Computed values

At the PBE0@PBE level, Ga3AlO6 [Cm] (at 9 GPa) shows a calculated direct gap E$_g$,dir of 5.641 eV. In experiments on Al0.5Ga1.5O3 (alloy, monoclinic beta, C2/m), the band gap is 5.15 eV (film, XPS energy loss onset).

At the PBE level, tetragonal ordered KTa$_{0.5}$Nb$_{0.5}$O$_3$ [P4/mmm, #123] (+0.5% isotropic strain within the (110) plane) shows a calculated direct gap E$_g$,dir of 1.988 eV.

At the HSE06@PBE level, tetragonal ordered Cs$_{0.5}$K$_{0.5}$SnBr$_3$ [P4/mmm, #123] (constrained to the CsKSn$_2$I$_6$ lattice) shows a calculated direct gap E$_g$,dir of 1.781 eV.

At the LAK level, tetragonal SrAl$_2$SnO$_6$ [I$\bar{4}$2m, #121] shows a calculated direct gap E$_g$,dir of 1.728 eV.

According to PBE0@PBE, rhombohedral ZnHfO$_3$ [R3c, #161] has a calculated direct gap E$_g$,dir of 6.217 eV.

At the r²SCAN+D4 level, trigonal Al$_2$Se$_3$ [P$\bar{3}$m1, #164] shows a calculated direct gap E$_g$,dir of 1.473 eV. Measurements on Al2Se3 (wurtzite, P63mc) find a band gap of 3.1 eV (298 K).

At the HSE06@PBE level, InAlO3 [R32] (-1.5% biaxial strain in the (0001) plane) shows a calculated direct gap E$_g$,dir of 4.709 eV.

According to HSE06@PBE, rhombohedral ordered LiTa$_{0.5}$Nb$_{0.5}$O$_3$ [R3, #146] has a calculated direct gap E$_g$,dir of 5.508 eV.

According to HSE06, orthorhombic ordered Si$_{0.5}$Ge$_{0.5}$ [Imm2, #44] (+1.6% strain applied along the [100] axis) has a calculated direct gap E$_g$,dir of 0.823 eV.

At the LDA level, monoclinic InGa$_4$YN$_6$ [Cm, #8] shows a calculated direct gap E$_g$,dir of 1.344 eV.

At the HSE06@PBE level, monoclinic ordered CsAl$_{0.5}$Ga$_{0.5}$S$_2$ [C2, #5] (+2.4% biaxial strain parallel to (001), zero out-of-plane strain) shows a calculated direct gap E$_g$,dir of 4.179 eV.

According to r²SCAN+rVV10, PbSnSe2 [R-3m] (remark: doubtful: the gap is so narrow that the bands may be crossed or inverted) has a calculated direct gap E$_g$,dir of 0.135 eV.

According to HSE06@PBE, CdHgZn2S4 [P3m1] (+1% biaxial strain in the (0001) plane) has a calculated direct gap E$_g$,dir of 1.670 eV.

At the HSE06@PBE level, AlTaO4 [C2/m] (-3% biaxial strain in the (001) plane) shows a calculated direct gap E$_g$,dir of 6.375 eV.

At the AM05 level, ScGa2B3N6 [Cm] shows a calculated direct gap E$_g$,dir of 2.775 eV.

According to HSE06, tetragonal TiOF$_2$ [P4/mmm, #123] (under an applied pressure of 3 GPa) has a calculated direct gap E$_g$,dir of 3.855 eV.